DFT results

Crystal & Symmetry & Case & lab value & Theory & Remark & Result \\
\hline
413 MAX phase AlN$_{3}$Ti$_{4}$ & - & - & a = 2.99, c = 23.37 Å & LDA & - & lattice constant a 2.939 angstrom; cell length c 23.063 angstrom \\
Ca3WO6 & P21/c & - & volume 12.91 Å³/atom (diffraction) & LAK & - & average volume per atom 13.0 Å³/atom \\
C15 HfV$_{2}$ & - & - & - & HSEsol & - & V spin magnetic moment m$_{s}$ 1.58 Bohr magnetons \\
rhombohedral boron carbide & - & on the r2SCAN structure & band gap 2.0 eV (icosahedral) & DD-RSH-CAM & - & calculated smallest direct gap 2.70 eV \\
Heusler GeLiPd$_{2}$ & - & - & Debye temperature 244 K (from the heat capacity's T³ term, on a polycrystal) & rVV10 & - & sound velocity, longitudinal 4.21 km/s; transverse sound speed c$_{T}$ 1.76 km/s; θ$_{D}$ 226 K \\
full-Heusler Fe$_{2}$SnV & - & - & volume 13.23 Å³/atom (diffraction) & BLYP & - & average volume per atom 14.3 Å³/atom \\
pyrite-type PtSb2 & Pa-3 & - & C11 260 GPa (pyrite, single crystal, 298 K, ultrasonic pulse-echo), C12 68 GPa (pyrite, single crystal, 298 K, ultrasonic pulse-echo) & optB86b-vdW & - & effective isotropic shear modulus μ 58.1 GPa; E (polycrystalline average) 148 GPa; polycrystalline Poisson's ratio ν 0.277; elastic tensor component C$_{11}$ 220 GPa; elastic tensor component C$_{12}$ 55.8 GPa; elastic tensor component C$_{13}$ 55.8 GPa \\
CuSiO$_{3}$·H$_{2}$O & R$\bar{3}$, No. 148 & - & - & PBEsol & - & Cu spin magnetic moment m$_{s}$ 0.57 Bohr magnetons \\
orthoferrite TbFeO$_{3}$ & - & - & static permittivity 22.6 (orthorhombic perovskite, single crystal, along b, 300 K, infrared reflectivity fit) & r2SCAN+D4, with HSE06's ε∞ & - & ε(0) 27.7 \\
wurtzite cadmium selenide & P6$_{3}$mc, No. 186 & - & shear modulus 15.3 GPa, Young's modulus 50 GPa, Poisson's ratio 0.37, C11 74.1 GPa, C12 45.16 GPa (hexagonal, single crystal, 298 K), C13 38.9 GPa (hexagonal, single crystal, 298 K) & PBE+D3 & - & effective isotropic shear modulus μ 13.4 GPa; E (polycrystalline average) 36.9 GPa; polycrystalline Poisson's ratio ν 0.377; elastic tensor component C$_{11}$ 68.5 GPa; elastic tensor component C$_{12}$ 43.4 GPa; elastic tensor component C$_{13}$ 36.5 GPa \\
tolbachite (copper(II) chloride) & - & - & - & revPBE & in its own antiferromagnetic order & magnetization M 0.00 μ_B/atom \\
zinc-blende ZnS & F-43m & - & bulk modulus 77.1 GPa (cubic) & HSE06+D3 & - & incompressibility 82 GPa \\